Simulation summary

With DFT (r2SCAN), we obtain for Ag5(PO4)F2 (space group Amm2) an average volume per atom of 13.9 Å^3/atom. Calculations on pyrochlore Ho2Ru2O7 with DFT (r2SCAN) yield an average volume per atom of 11.7 Å^3/atom. Experimentally, it has a volume of 11.85 Å³/atom (diffraction). Calculations on Y2Fe2Al (space group Immm) with DFT (r2SCAN) yield an average volume per atom of 20.0 Å^3/atom. With DFT (r2SCAN), we obtain for HfRuIrIn (space group F-43m, cubic) an average volume per atom of 16.6 Å^3/atom.